ordered W0.5Mo0.5Se2 [Cmm2] by HSE06 → calculated band-gap energy 1.5 eV [measured: W0.5Mo0.5Se2 (monolayer, P63/mmc): optical gap = 1.65 eV (monolayer, 12 K, photoluminescence)]
InSc2Se [R3m] by r2SCAN → calculated band-gap energy 0.0 eV